crystal	space group	case	functional	remark	result	measured
monoclinic B2InN2Sb	Cm, #8	-	DFT-PBE	-	computed bandgap 0.3 eV	-
monoclinic BrPRu2S2	P21, #4	+1.5% isotropic strain within the (001) plane	r²SCAN+SOC	doubtful: the average over energy may be far from the value at the Fermi level itself, and can even change the other way	density of states within about 0.4 eV of the Fermi energy 0.179 states/eV per atom	-
trigonal Hg2SSe	P3m1, #156	-3% isotropic strain within the (0001) plane	WC	-	wavenumber of the lowest-lying optical phonon at the Brillouin zone centre (negative if imaginary) 13.31 1/cm	-
monoclinic zirconium titanium platinum silicide (ZrTi6PtSi8)	Pm, #6	+0.75% uniaxial deformation along [001]	PET-OMat-S (machine-learned potential)	-	E_strain 0.305 meV/atom; uniaxial stress (+ tensile, − compressive) 0.804 GPa	-
tetragonal titanium(IV) fluoride	I4/mmm, #139	-	PBE+D3(BJ)	doubtful; without LO-TO splitting	highest optical phonon frequency at Γ 678 1/cm	-
orthorhombic BaFe2I2P2	Immm, #71	-0.5% uniaxial deformation along [100]	DFT-PBEsol	-	largest atomic spin magnetic moment 1.207 μ_B; E_strain 0.100 meV/atom; uniaxial stress (+ tensile, − compressive) -0.299 GPa	-
monoclinic scandium indium aluminum nitride (Sc3InAlN5)	C2/m, #12	-	WC	doubtful: it includes the strain energy of another functional's geometry	formation enthalpy -1.4 eV/atom	-
tetragonal copper tin oxide (CuSnO2)	I4mm, #107	-	MACE-MPA-0 (machine-learned potential)	-	C44 24.27 GPa	-
hexagonal cesium gold telluride (Cs3AuTe)	P63/mmc, #194	-	rSCAN	-	conduction-band effective mass 0.58 m_e	-
monoclinic AlPS2Te2	C2, #5	-	PBE+D3(BJ)	-	bulk modulus K 14 GPa	-
tetragonal Br2CO3Pb2	P4/mbm, #127	-	WC	-	harmonic mean of the directional hole effective masses 0.900 m_e	-
PbSiC2	R3m	-	DFT-PBEsol	-	volume per atom 14 Å³/atom	-
hexagonal molybdenum diboride	P63/mmc, #194	-	MACE-MPA-0 (machine-learned potential)	without LO-TO splitting	highest optical phonon frequency at Γ 837 1/cm	-
Hf2Ti3B2C3	Cm	-0.5% biaxial strain in the (010) plane	PET-OMat-S (machine-learned potential)	-	volume per atom 12 Å³/atom	-
tetragonal cadmium zinc mercury telluride (CdZnHg2Te4)	P-42m, #111	+2% uniaxial deformation along [001]	DFT-PBEsol	-	E_strain 1.066 meV/atom; uniaxial stress (+ tensile, − compressive) 0.567 GPa	-
monoclinic O4SiSn	Pc, #7	+2% uniaxial deformation along [010]	PET-MAD-S 1.6 (machine-learned potential)	-	volume per atom 18 Å³/atom	-
PdNi	P-6m2	spins alternating (10-11) planes	DFT-PBE	-	largest atomic spin magnetic moment 0.723 μ_B; total energy minus that of the run with ferromagnetic starting moments 56.33 meV per Ni atom	-
LuNi2Ge2	I4/mmm	-	DFT-r2SCAN	-	formation enthalpy -0.7 eV/atom	-
trigonal HfS3SeSn	P3m1, #156	uniaxial [1-100] strain of +2.4%, laterally clamped	r²SCAN+rVV10	-	harmonic mean of the directional hole effective masses 0.348 m_e	-
rhombohedral manganese tin nitride (Mn3SnN)	R-3m, #166	under an applied pressure of 12 GPa	DFT-PBE	-	volume per atom 11 Å³/atom	-
MnCrP2	P-6m2	at 3 GPa	DFT-PBEsol	-	density of states within about 0.4 eV of the Fermi energy 0.655 states/eV per atom; largest atomic spin magnetic moment 1.074 μ_B	-
orthorhombic tantalum nickel carbide (Ta3NiC4)	Immm, #71	-	PET-OMat-S (machine-learned potential)	without LO-TO splitting	highest optical phonon frequency at Γ 928 1/cm	-
monoclinic GePtSiV	Pm, #6	-1.5% isotropic strain within the (001) plane	DFT-PBEsol	-	maximum distance from Pt to its first-shell neighbors 3.212 angstrom; relative change in the (001) interplanar spacing 1.514 %	-
trigonal indium aluminum nitride (InAlN2)	P3m1, #156	+1.5% isotropic strain within the (0001) plane	DFT-PBE	-	volume per atom 14 Å³/atom	-
KNbO3	Pm-3m	-	GW (G0W0@PBE)	-	computed direct band gap 2.985 eV	-
orthorhombic AlBNP	Pmc21, #26	-	MACE-MPA-0 (machine-learned potential)	-	formation enthalpy -0.6 eV/atom	-
trigonal C2Nb6P5W	P3m1, #156	-	PET-OMAD-S (machine-learned potential)	-	volume per atom 14 Å³/atom	-
cubic Be4SSe3	P-43m, #215	-	DFT-r2SCAN	-	mass density 3.832 g/cc; mean nearest-neighbor separation 2.176 angstrom; unit cell dimension a 5.094 angstrom; ⟨d⟩ from the Be site to its 4 NNs 2.206 angstrom	-
boron nitride	-	2D form, +2.25% in-plane biaxial strain	DFT-PBE	-	EA 1.4 eV	-
trigonal magnesium nickel oxide (MgNi2O3)	P-3m1, #164	-1% isotropic strain within the (0001) plane	rigid-ion Morse (force field)	-	E_strain 2.228 meV/atom; mean biaxial stress (tension positive) -3.897 GPa	-
rock-salt YSe	Fm-3m	-	DFT-PBEsol	-	volume per atom 23 Å³/atom	volume 23.19 Å³/atom (diffraction)
elpasolite dicesium sodium yttrium hexachloride	-	-	DFT-PBE	-	computed bandgap 5.1 eV	-